KCu2Sb2 (I4/mmm); r2SCAN+rVV10; mass density: 5.88 g/cm^3; E_coh: 3.13 eV per atom; D(EF): 0.248 per eV per atom
BaMgSe2 (#166); r2SCAN+rVV10; ΔEf: -1.8 eV per atom
CoOF (#31); r2SCANh; calculated band gap: 2.3 eV
LiZn2AlS4 (#121); G0W0 from r2SCAN; calculated smallest vertical QP gap minus fundamental QP gap (G₀W₀ without e–h interaction): 0.00 eV
NpCo2Ge2 (#139); DFT-r2SCAN; mass density: 10.22 g/cm^3; decomposition energy (negative if stable): -45 meV per atom; E_coh: 4.76 eV per atom; D(EF): 0.51 per eV per atom
Sr2HgSn (#225); DFT-PBE; ΔEf: -0.7 eV per atom
Sc2H (#164); DFT-PBE; ΔEf: -0.3 eV per atom
Li2TcO3 (#12); r2SCAN linear response; magnon band width W_mag (linear-response method): 374 meV; linear-response Curie–Weiss temperature ΘCW: -1565 K; magnon velocity from linear response: 176.6 km s⁻¹
Sb2O5 (#15); r2SCAN+rVV10; elastic shear modulus: 91 GPa; E: 229 GPa
Li2Hg3Cd6S9 (#1); DFT-r2SCAN; ΔEf: -0.7 eV per atom
Li2BeF4 (#227); DFT-r2SCAN; atomic volume: 8 Å^3/atom [expt.: Li2BeF4 (R-3): volume = 10.82 Å³/atom (diffraction)]
spinel ZnAl2S4; DD-RSH-CAM with spin-orbit coupling; calculated band gap: 3.8 eV [expt.: band gap = 3.42 eV (spinel)]
Li6Mn5O12 (#5); r2SCAN+U; atomic volume: 9 Å^3/atom
TiFe5 (#216); DFT-r2SCAN; atomic volume: 13 Å^3/atom
Sc2NiRh (#225); DFT-r2SCAN; K0: 132 GPa
Na2SbAsSe4 (#7); DFT-r2SCAN; mass density: 4.19 g/cm^3; decomposition energy (negative if stable): 7 meV per atom; E_coh: 2.91 eV per atom